Simulation summary

Li2SrRh3 (#191) by r2SCAN => max. atomic moment 0.77 Bohr magnetons, μ_0M_s 0.00 T, absolute spin polarisation at the Fermi level 0.0 %, energy change from FM to the most stable non-FM ordering -8 meV per magnetic atom
ZrRuAl (#63) by r2SCAN (remark: the magnetic order is undecided) => max. atomic moment 0.52 Bohr magnetons, μ_0M_s 0.09 T, absolute spin polarisation at the Fermi level 0.0 %, energy change from FM to the most stable non-FM ordering 3 meV per magnetic atom
FeAsO4 (#65) by r²SCAN+U => max. atomic moment 3.98 Bohr magnetons, μ_0M_s 0.00 T, energy change from FM to the most stable non-FM ordering -16.2 meV per magnetic atom [experiment: FeAsO4 (P21/c): ordered moment 4.01 μB (for Fe, 4.2 K, time-of-flight neutron powder diffraction)]
RbEuBr3 (#62) by r²SCAN+rVV10 (remark: the magnetic order is undecided) => max. atomic moment 6.89 Bohr magnetons, μ_0M_s 0.44 T, energy change from FM to the most stable non-FM ordering 0.0 meV per magnetic atom
Na2FeAlO4 (#7) by PBE => max. atomic moment 3.56 Bohr magnetons, μ_0M_s 0.00 T, energy change from FM to the most stable non-FM ordering -9 meV per magnetic atom
URh2Si2 (I4/mmm) by PBE => max. atomic moment 1.85 Bohr magnetons, μ_0M_s 0.00 T, absolute spin polarisation at the Fermi level 0.0 %, energy change from FM to the most stable non-FM ordering -59 meV per magnetic atom [experiment: ordered moment 2 μB (ThCr2Si2 type, for U)]
Mn(HF2)2 (#140) by r²SCAN+U+rVV10 => max. atomic moment 4.41 Bohr magnetons, μ_0M_s 0.00 T, energy change from FM to the most stable non-FM ordering -7 meV per magnetic atom
Cr2F5 (#15) by PBE => max. atomic moment 2.96 Bohr magnetons, μ_0M_s 0.00 T, energy change from FM to the most stable non-FM ordering -16 meV per magnetic atom [experiment: ordered moment 2.66 μB (for Cr, 2 K, neutron powder diffraction)]
CrO(OH) (#33) by r²SCAN+U (remark: the magnetic order is undecided) => max. atomic moment 2.46 Bohr magnetons, μ_0M_s 1.12 T, energy change from FM to the most stable non-FM ordering 0.0 meV per magnetic atom
CsRuO3 (#187) by r2SCAN => max. atomic moment 1.05 Bohr magnetons, μ_0M_s 0.00 T, energy change from FM to the most stable non-FM ordering -149 meV per magnetic atom
Li2TcO3 (#167) by r2SCAN => max. atomic moment 1.56 Bohr magnetons, μ_0M_s 0.00 T, energy change from FM to the most stable non-FM ordering -199 meV per magnetic atom
TlCuF6 (R-3) by r2SCAN => max. atomic moment 1.21 Bohr magnetons, μ_0M_s 0.00 T, energy change from FM to the most stable non-FM ordering -5.8 meV per magnetic atom
Sr2NiO3Cl (P4/nmm) by r²SCAN+rVV10 (remark: the magnetic order is undecided) => max. atomic moment 0.90 Bohr magnetons, μ_0M_s 0.11 T, absolute spin polarisation at the Fermi level 100 %, energy change from FM to the most stable non-FM ordering 0.0 meV per magnetic atom
LaEu2Pt7B2 (#166) by r2SCAN => max. atomic moment 6.81 Bohr magnetons, μ_0M_s 0.00 T, absolute spin polarisation at the Fermi level 0.0 %, energy change from FM to the most stable non-FM ordering -1 meV per magnetic atom
Mg2Ni3GeO8 (#160) by r2SCAN (remark: the magnetic order is undecided) => max. atomic moment 1.26 Bohr magnetons, μ_0M_s 0.33 T, absolute spin polarisation at the Fermi level 100 %, energy change from FM to the most stable non-FM ordering 3 meV per magnetic atom
SrEuZr2O6 (#44) by r2SCAN => max. atomic moment 6.70 Bohr magnetons, μ_0M_s 0.59 T, energy change from FM to the most stable non-FM ordering 2 meV per magnetic atom
Na2Co3Al2O9 (#12) by r²SCAN+U (remark: the magnetic order is undecided) => max. atomic moment 1.05 Bohr magnetons, μ_0M_s 0.07 T, energy change from FM to the most stable non-FM ordering 0.0 meV per magnetic atom
LiMnO2 (#14) by r²SCAN+U+rVV10 => max. atomic moment 3.36 Bohr magnetons, μ_0M_s 0.00 T, energy change from FM to the most stable non-FM ordering -22 meV per magnetic atom [experiment: LiMnO2 (Pmmn): ordered moment 3.69 μB (for Mn, at 11 K, by neutron diffraction, on a powder)]
AmCrB4 (#65) by r2SCAN => max. atomic moment 5.73 Bohr magnetons, μ_0M_s 0.00 T, absolute spin polarisation at the Fermi level 0.0 %, energy change from FM to the most stable non-FM ordering -35.3 meV per magnetic atom
CuFe2O4 (#91) by r2SCAN => max. atomic moment 3.74 Bohr magnetons, μ_0M_s 0.16 T, energy change from FM to the most stable non-FM ordering -225 meV per magnetic atom [experiment: CuFe2O4 (tetragonal spinel, I41/amd): saturation magnetisation 0.17 T (298 K, slow cooled)]
Y2MnH6 (#225) by r2SCAN => max. atomic moment 0.38 Bohr magnetons, μ_0M_s 0.09 T, absolute spin polarisation at the Fermi level 54 %, energy change from FM to the most stable non-FM ordering 37 meV per magnetic atom
FeVF8 (#4) by r²SCAN+U => max. atomic moment 4.08 Bohr magnetons, μ_0M_s 0.00 T, energy change from FM to the most stable non-FM ordering -89 meV per magnetic atom
Ba2VSi2O7Br (P4bm) by r²SCAN+U => max. atomic moment 1.52 Bohr magnetons, μ_0M_s 0.00 T, energy change from FM to the most stable non-FM ordering -4 meV per magnetic atom
Mn3NiSi (#8) by r2SCAN => max. atomic moment 3.47 Bohr magnetons, μ_0M_s 0.62 T, absolute spin polarisation at the Fermi level 48 %, energy change from FM to the most stable non-FM ordering -130 meV per magnetic atom
Mn2OsPt (#139) by PBE => max. atomic moment 2.78 Bohr magnetons, μ_0M_s 0.00 T, absolute spin polarisation at the Fermi level 0.0 %
MnCoIrGe (F-43m) by r2SCAN => max. atomic moment 3.48 Bohr magnetons, μ_0M_s 1.12 T, absolute spin polarisation at the Fermi level 83 %, energy change from FM to the most stable non-FM ordering 180 meV per magnetic atom
Mn2O(AsO4) (#15) by r²SCAN+U (remark: the magnetic order is undecided) => max. atomic moment 4.20 Bohr magnetons, μ_0M_s 0.00 T, energy change from FM to the most stable non-FM ordering -17 meV per magnetic atom
Cs4CuNi3O8 (Amm2) by r2SCAN => max. atomic moment 0.70 Bohr magnetons
Li4Fe3F12 (R-3) by r²SCAN+U (remark: the magnetic order is undecided) => max. atomic moment 4.08 Bohr magnetons, μ_0M_s 0.00 T, energy change from FM to the most stable non-FM ordering -32 meV per magnetic atom
K2CuIO6 (#225) by r2SCAN => max. atomic moment 0.84 Bohr magnetons, μ_0M_s 0.19 T, absolute spin polarisation at the Fermi level 100 %, energy change from FM to the most stable non-FM ordering 101.5 meV per magnetic atom
NiVF6 (#2) by r²SCAN+U => max. atomic moment 1.75 Bohr magnetons, μ_0M_s 0.00 T, energy change from FM to the most stable non-FM ordering -8 meV per magnetic atom
K2CoO2 (#72) by r²SCAN+rVV10 => max. atomic moment 2.30 Bohr magnetons, μ_0M_s 0.00 T, energy change from FM to the most stable non-FM ordering -36.3 meV per magnetic atom